hexagonal B2NP in P-6m2
functional: PET-OMAD-S+D3(BJ) (machine-learned potential)
lowest zone-center optical phonon frequency (negative if imaginary): -243.3 cm-1

antiperovskite Sr3NSb in Pm-3m
functional: DFT-LDA
cell volume per atom: 26.2 Å³/atom

trigonal In4PAsSb2 in P3m1
functional: DFT (PBE)
bulk modulus B0: 43 GPa

tetragonal Ba2SbNbO6 in P4/mmm
functional: MACE-MPA-0 (machine-learned potential)
cell volume per atom: 15.5 Å³/atom

hexagonal TaWSe4 in P-6m2
functional: rSCAN
remark: doubtful: it includes the strain energy of another functional's geometry
formation energy per atom: -0.76 eV atom⁻¹

orthorhombic Lu2NiSi3 in Pnnm
functional: DFT (PBE)
net spin moment: 0.00 μB/atom

monoclinic Zn4Se2STe in Pm, biaxially strained by +1.5% in the (010) plane
functional: DFT (PBEsol)
longest S–X distance (X = first-shell neighbor): 2.415 Å
strain along the (010) plane normal: -1.056 %

trigonal TaMoS2Se2 in P3m1, pressure: 4.5 GPa
functional: PBE+D3(BJ)
density of states at the Fermi level: 0.518 states/eV per atom

orthorhombic AlB3As4 in Imm2
functional: PBE+D3(BJ)
remark: doubtful: the gap is so narrow that the bands may be crossed or inverted
computed VBM–CBM gap: 0.12 eV

PtCoO2 in R-3m, -0.75% biaxial strain in the (11-20) plane
functional: PET-OMAD-S (machine-learned potential)
cell volume per atom: 10.0 Å³/atom

tetragonal SnPbGe2 in P-4m2
functional: DFT (PBEsol)
electronic density of states near the Fermi level (within about 0.2 eV): 0.104 states/eV per atom

diamond-cubic Ge, pressure: 8 GPa
functional: DFT (PBEsol)
cell volume per atom: 20.8 Å³/atom
expt.: Ge (Fd-3m) at ambient pressure: volume 22.64 Å³/atom (298 K, diffraction)

tetragonal MgLa6Al in P4/mmm, ε_[001] = +3%, uniaxial
functional: DFT (PBEsol)
a-axis length: 4.906 Å
lattice parameter c: 10.20 Å
D_calc: 5.986 g/cm3
avg. NN distance rNN: 3.469 Å
shortest Mg–neighbor distance in the first coordination shell: 3.469 Å
longest Mg–X distance (X = first-shell neighbor): 3.607 Å

orthorhombic K4CuCrS4 in I222, biaxially strained by +1% in the (001) plane
functional: PET-OMat-S (machine-learned potential)
energy relative to the unstrained structure: 0.761 meV/atom
half-trace of the in-plane stress tensor (compression negative): 0.448 GPa

trigonal Ti3Ta3Ru4Cu2 in P-3m1, biaxially strained by -2.4% in the (0001) plane
functional: r2SCAN meta-GGA
strain along the (0001) plane normal: 2.383 %

epsilon-Ag3Sn in Pmmn, biaxially strained by +1.5% in the (001) plane
functional: DFT (PBE)
a-axis length: 4.962 Å
cell parameter along the b axis: 6.180 Å
lattice parameter c: 5.130 Å
D_calc: 9.336 g/cm3
avg. NN distance rNN: 2.961 Å
shortest Sn–neighbor distance in the first coordination shell: 2.970 Å
expt.: Ag3Sn (Pmmn): a = 2.99, c = 4.81 Å (on the paper's own axes); unstrained Ag3Sn (Pmmn): density 9.83 g/cm³ (aged filings)